First-principles data

1. Li3ScP2 in P-3m1: r2SCAN calculated E_gap 0.1 eV
2. sulvanite-type copper tantalum telluride: PBE V/N 27 Å³/atom
3. rhodium oxyhydroxide in P2_12_12_1: r2SCAN volumetric mass density 6.90 g/cm3, E_hull (compound itself excluded from the hull) -68 meV per atom
4. BaMg4Ge3 in P4/mmm: r2SCAN volumetric mass density 4.01 g/cm3, E_hull (compound itself excluded from the hull) -7 meV per atom, cohesive energy E_c 3.05 eV per atom, N(E_F) 0.07 per eV per atom
5. vanadium monoxide in R-3m: PBE+U site magnetic moment (max.) 2.15 μB, volume magnetization μ_0M 0.00 T, energy gain of the FM state over the most stable alternative spin configuration -399 meV per magnetic atom
6. Th5Pt2In4 in Pbam: r2SCAN V/N 27 Å³/atom
7. TiCoPdAl in F-43m: r²SCAN+rVV10 formation enthalpy -0.7 eV per atom
8. LiSi2BN4 in Pc: PBE V/N 9 Å³/atom
9. Mn2FeTe3 in Pmmn: r²SCAN+rVV10 net magnetization 0.0 Bohr magnetons per atom
10. RbPS3 in P2_12_12_1: HSEsol calculated E_gap 4.1 eV
11. SiH3F in Cmc21: r²SCAN+D4 calculated E_gap 6.3 eV
12. Ta2NbN3 in P-6m2: r2SCAN V/N 11 Å³/atom
13. edgarite (FeNb3S6): PBE V/N 17 Å³/atom; vs expt.: volume 17.53 Å³/atom (diffraction)
14. Li2B2O5 in Cmcm: PBE V/N 10 Å³/atom
15. Na2Si2O5 in Ccc2: r2SCAN volumetric mass density 2.46 g/cm3, E_hull (compound itself excluded from the hull) 17 meV per atom, cohesive energy E_c 5.57 eV per atom; vs expt.: Na2Si2O5 (natrosilite (β), P21/c): density 2.48 g/cm³ (measured specific gravity)
16. CsYHgO3 in Cmcm: an optimally tuned hybrid with spin-orbit coupling calculated E_gap 4.3 eV
17. lithium iodate in P6_3: PBE formation enthalpy -0.9 eV per atom; vs expt.: formation enthalpy -120.31 kcal/mol (298 K)
18. RuTcI6 in P-31m: r²SCAN+rVV10 V/N 34 Å³/atom
19. NpOSe in P4/nmm: r2SCAN volumetric mass density 10.38 g/cm3, E_hull (compound itself excluded from the hull) -69 meV per atom, cohesive energy E_c 5.99 eV per atom, N(E_F) 0.06 per eV per atom
20. Ca3TlAs in Cmcm: r2SCAN V/N 28 Å³/atom
21. NaNi3GeS2 in R-3m: r²SCAN+rVV10 formation enthalpy -0.5 eV per atom
22. SrCaVO4 in C2: r²SCAN+U V/N 13 Å³/atom
23. Co2AlSi2 in P-3m1: r2SCAN G-modulus 113 GPa, modulus of elasticity in tension 285 GPa
24. LuAsO3 in R-3: PBE V/N 19 Å³/atom
25. NaCoS2 in I-42d: PBE V/N 20 Å³/atom
26. ScMgAlH8 in P2: r2SCAN net magnetization 0.0 Bohr magnetons per atom
27. Ca2MnO3 in C2/c: PBEsol+DMFT at 600 K magnetic-ion contribution to the states at the poorer edge of the DMFT gap (0 if there is no gap or a wide band sets it) 19 %, site-averaged persistent magnetic moment μ_Mn in DMFT 4.9 μB
28. Mn3Os in P4/mmm: r2SCAN formation enthalpy -0.1 eV per atom
29. Ca2Cu2ZnGe3 in P2_1/m: r2SCAN V/N 19 Å³/atom
30. B20-type rhodium germanide: PBE formation enthalpy -0.5 eV per atom; vs expt.: RhGe (Pnma): formation enthalpy -110 kJ/mol, or -0.59 eV per atom (by direct synthesis calorimetry)
31. KTaMoO6 in R3: r2SCAN volumetric mass density 4.54 g/cm3, E_hull (compound itself excluded from the hull) 83 meV per atom, cohesive energy E_c 6.00 eV per atom
32. antiperovskite tetramanganese nitride in Pm-3m: r2SCAN net magnetization 1.2 Bohr magnetons per atom; vs expt.: saturation moment per atom 0.24 μB